crystal; symmetry; case; theory; result; experimental value
ordered Ga0.5Al0.5Sb; R3m; -; DD-RSH-CAM; theoretical electronic band gap from the dielectric-dependent range-separated hybrid DD-RSH-CAM 1.11 eV; -
cristobalite-like germanium diselenide; I-42d; (1 1 0) facet; band alignment in G0W0 (on r2SCAN's bands); "E_vac − E_VBM at the G0W0 level 6.94 eV; E_vac − E_CBM (G0W0, most stable face) 4.17 eV"; -
Rb3Ta(O2)4; I-42m; -; DD-r2SCANH with spin-orbit coupling; DD-r2SCANH minimum direct gap minus fundamental gap 0.16 eV; -
ordered Cd0.25Zn0.75Se; P-43m; -; HSE; "theoretical smallest direct band-gap energy Eg,dir 2.11 eV; theoretical energy gap including spin-orbit interaction 1.96 eV"; Cd0.25Zn0.75Se (alloy, F-43m): band gap 2.46 eV (film, 15 K, photoluminescence)
BeRbBr3; C2/m; -; HSE; theoretical VBM–CBM gap 5.98 eV; -
CrDySe3; Pnma; -; r2SCAN+rVV10; "elastic shear modulus 40 GPa; modulus of elasticity in tension 101 GPa"; -
Ti3Zr12PdPb16O48; P1; -; r²SCAN; E_form -2.55 eV atom⁻¹; -
LiN2; P6_3/mmc; -; r2SCAN+rVV10; "elastic shear modulus 39 GPa; modulus of elasticity in tension 95 GPa"; -
rock-salt CdTe; Fm-3m; neutral Te vacancy, Te-rich; r2SCAN+rVV10; defect formation energy 0.92 eV; -
SnIn5Sb3Te; P1; point defect Zn(In); the study of a defect (r2SCAN, against HSE06's band edges); defect formation energy at mid-gap under the most favorable growth conditions 0.69 eV; -
Y5Pb3; P63/mcm; (10-10) surface; r²SCAN; surface energy σ 1.07 J m⁻²; -
pyrochlore gadolinium stannate; -; -; an estimate of Ce³⁺'s light (r2SCAN+U ΔSCF and a learned potential's force constants, scaled to measurement); estimated Eem (Ce³⁺, 5d→4f) 2.97 eV; -
Co2Si-type distrontium germanide; -; (0 1 0) facet; r²SCAN; "semilocal ionisation potential IP = E_vac − EV 2.84 eV; electron affinity Eea calculated with a semilocal XC functional 2.16 eV"; -
Zn2Ag3Ba; Cmcm; (0 1 0) facet; r2SCAN+rVV10; surface energy σ 0.98 J m⁻²; -
In2CuPS2; I-4m2; neutral point defect V(Cu); r2SCAN+rVV10; M_tot(with vacancy) − M_tot(pristine) 0.00 Bohr magnetons; -
GaLaSe2; P2_1/m; -; HSE; theoretical VBM–CBM gap 0.43 eV; -
sodium thiocyanate (NaSCN); Pnma; -; HSE; theoretical VBM–CBM gap 5.37 eV; -
Sn4Pd3; C2/m; (0 0 1) facet; the study of adsorption in HSE06 (starting from r2SCAN's structures); "E_ads(H) from HSE06 0.07 eV; CO adsorption energy (HSE06) -0.759 eV; ΔE_ads(H) − ΔE_ads(CO) (HSE06) 0.83 eV"; -
Fe3TmSi2; Pmmn; (0 0 1) facet; r²SCAN; surface energy σ 1.90 J m⁻²; -
LaNaSe2; R-3m; -; HSE; "theoretical smallest direct band-gap energy Eg,dir 3.45 eV; theoretical energy gap including spin-orbit interaction 2.77 eV"; -
Mg15Th; P-6m2; -; BEEF-vdW; theoretical VBM–CBM gap 0.00 eV; -
Fe7Mn; I4/mmm; -; r²SCAN; mean atomic volume 12.1 A^3/atom; -
baddeleyite-type niobium oxynitride; P2_1/c; -; r²SCAN; "minimum directional electron effective mass 1.07 m_e; heaviest principal electron mass 1.67 m_e; energy separation to the next conduction band at the CBM 0.56 eV; minimum energy separation to the next conduction band for states near the CBM 0.32 eV; energy separation between the CBM and the opposite-spin conduction band edge 0.00 eV; effective hole mass mh* along the direction of smallest mass 0.86 m_e"; -
AlZn2Sc2; Cmmm; (0 4 1) facet; r²SCAN; surface energy σ 1.24 J m⁻²; -